DFT results

r2SCAN gives MoTaB2 (space group Amm2) a formation energy of -0.7 eV atom⁻¹.

r²SCAN with independent particles and HSE06's gap, at long wavelengths gives Ti2Ga5NaO12 (space group Pbam) a long-wavelength birefringence in the independent-particle approximation of 0.082 and a n(0) (IPA) of 1.95.

evGW0 from PBE predicts that BeCa2N2 (space group I4/mmm) has an evGW0 direct band gap of 2.49 eV.

r²SCAN+U gives Co2NiSrO6 (space group C2/m) (temperature: 300) a lattice thermal conductivity along the most conductive direction at room temperature (BTE, r2SCAN) of 49.53 W/m-K, a κ_lat along the lowest-conductivity axis (T = 300 K, r²SCAN) of 7.23 W/m-K, a lattice thermal conductivity anisotropy κ_max/κ_min at room temperature (r2SCAN) of 6.9, an average LTC at room temperature excluding isotope scattering, from r2SCAN Boltzmann transport calculations of 33.51 W/m-K, a r2SCAN Boltzmann-equation mean phonon linewidth relative to frequency at room temperature of 0.5 % and a mean free path above which phonons carry half of the heat at room temperature (Boltzmann transport, r²SCAN) of 36.7 nm.

r2SCAN gives TlCsO2 (space group R-3m) a static relative permittivity of 16.

PBEsol gives Cu2SrKP2 (space group P-3m1) a bulk resistivity at room temperature of 15 micro-ohm cm.

r2SCAN predicts that Cu3Ac3Sb4 (space group I-43d) has a static relative permittivity of 26.

r²SCAN+rVV10 predicts that In13N3 (space group R3m) has a total magnetic moment per atom of 0.0 μB per atom.

r2SCAN predicts that LiPdCuAs (space group F-43m) has a volumetric mass density of 7.70 g/cm^3, a crystal binding energy relative to isolated atoms of 3.46 eV atom⁻¹ and a DOS at E_F of 0.317 per eV per atom.

r2SCAN gives BiSrI (space group P4/nmm) a minimum plasma energy over polarizations of 0.37 eV, an integrated solar absorptance A_sol of an optically flat surface of 42 %, a LSPR quality factor −ε′/ε″ (λ = 633 nm) of 0.52, a reflectance (633 nm) of 68 % and a light transmittance τ_v of a layer of thickness 10 nm under daylight illumination of 86 %.

DD-r²SCANH predicts that Mg3P2 (space group P-3m1) has a DD-r2SCANH minimum direct gap minus fundamental gap of 0.90 eV.

r2SCAN predicts that PdMgLi2 (space group Fm-3m) has a total magnetic moment per atom of 0.0 μB per atom.

r²SCAN, from the optical spectrum gives Cd2AgPd (space group Fm-3m) an intraband plasma energy ħω_p of 8.79 eV.

PBE gives YSiI (space group P-3m1) (wavelength: 633, thickness: 10) a minimum plasma energy over polarizations of 0.29 eV, a reflectance (633 nm) of 40 %, a LSPR quality factor −ε′/ε″ (λ = 633 nm) of 0.00, a lightness L* of 62, a red–green coordinate a* of 8 and a yellowness (b*) of 4.

r²SCAN+rVV10 predicts that Cs2HAsO4·2H2O (space group P21/c) has a volumetric mass density of 3.76 g/cm^3, a formation energy with respect to competing phases of -32 meV atom⁻¹ and a crystal binding energy relative to isolated atoms of 3.86 eV atom⁻¹.

r2SCAN gives SnTh2N2S2 (space group R-3m) a total magnetic moment per atom of 0.0 μB per atom.

HSE06 predicts that TmCsS2 (space group P63/mmc) (remark: 4f levels left out) has a calculated smallest direct gap of 3.76 eV.

at 0 K, r²SCAN predicts that Nb2AgNaO6 (space group R3) has a largest linear electro-optic coefficient at constant strain of 37.85 pm/V, a largest product of refractive index cubed and clamped Pockels coefficient of 462.8 pm/V and a maximum clamped electro-optic figure of merit n³r/ε (ε along the field) of 12.16 pm/V.

PBE predicts that Fe3Ge (space group Fm-3m) has a maximum magnetic moment on an individual atom of 2.56 μ_B, a spontaneous magnetization of 1.36 T, an absolute DOS spin polarization at E_F of 13 % and a lowest energy among non-FM spin configurations, referenced to FM of 60 meV per magnetic atom. Experimentally, it has a saturation moment per atom of 1.323 μB (saturation magnetisation). Experimentally, Fe3Ge (Pm-3m) has an ordered moment of 2.2 μB (for Fe, magnetization and Mossbauer spectroscopy).

r2SCAN gives Mg2Ca5F12 (space group P-1) a volumetric mass density of 2.79 g/cm^3, a formation energy with respect to competing phases of 131 meV atom⁻¹ and a crystal binding energy relative to isolated atoms of 5.11 eV atom⁻¹.

HSE06 gives CdLaSbO (space group P4/nmm) a calculated E_gap of 1.3 eV.

a calculation of effective masses (r²SCAN on HSE06+D3's structure, without spin-orbit coupling) predicts that CuGe2P3 (space group Cmc21) has an avg. m_h* of 0.50 m₀, an electron density-of-states effective mass of 0.99 m₀, a m*_e along the lightest axis of 0.31 m₀, an electron effective mass in the heaviest direction of 0.35 m₀, a CB to CB+1 separation ΔE at the CBM k-point of 0.03 eV and a density of states effective mass of holes m_dh of 0.63 m₀. In the lab, CuGe2P3 (F-43m) shows a hole mass of 0.56 m_e (optical effective mass, p-type, Hall and infrared reflectivity).

rev-vdW-DF2 predicts that InSiTe3 (space group P-31m) has an atomic volume of 31 Å³/atom.

r²SCAN+rVV10 gives NaBaP (space group P-62m) a frequency of the softest optical mode at the Brillouin-zone center of 70 cm^-1, a highest zone-centre vibrational frequency including the LO shift of 263 cm^-1 and an average frequency ω_avg of the polar lattice vibrations of 158 cm^-1.

PBEsol predicts that Au2Sc (space group I4/mmm) has a resistivity of a square wire of width 8 nm at room temperature of 22.9 micro-ohm cm.

r²SCAN+rVV10 gives TlAg3TiSe4 (space group P-43m) an atomic volume of 28 Å³/atom.

PBEsol gives NiCaGe (space group Pnma) a total magnetic moment per atom of 0.0 μB per atom.

r2SCAN predicts that BeNb2Zr3Si3 (space group P63/mcm) has a total magnetic moment per atom of 0.0 μB per atom.

r²SCAN+rVV10 gives CuSe3Br (space group Pmna) a total magnetic moment per atom of 0.0 μB per atom.

r2SCAN gives Sn2MgCaO6 (space group R3) an electron density-of-states effective mass of 0.35 m₀, a m*_e along the lightest axis of 0.33 m₀, an electron effective mass in the heaviest direction of 0.39 m₀, a CB to CB+1 separation ΔE at the CBM k-point of 3.49 eV, a density of states effective mass of holes m_dh of 18.93 m₀ and an effective hole mass m_h* along the direction of smallest mass of 4.73 m₀.

r²SCAN+rVV10, for the best-conducting or the mean polarisation gives Ba3Ge3H2 (space group C2/m) (wavelength: 633, thickness: 10) an E_pl of the lowest plasmon mode (best-conducting or average polarization) of 0.99 eV and a photon energy at which the interband ε_2 reaches 1 for the best-conducting or the mean polarization of 0.64 eV.

r2SCAN gives half-Heusler BiMgLi a volumetric mass density of 5.13 g/cm^3, a formation energy with respect to competing phases of -80 meV atom⁻¹ and a crystal binding energy relative to isolated atoms of 2.40 eV atom⁻¹.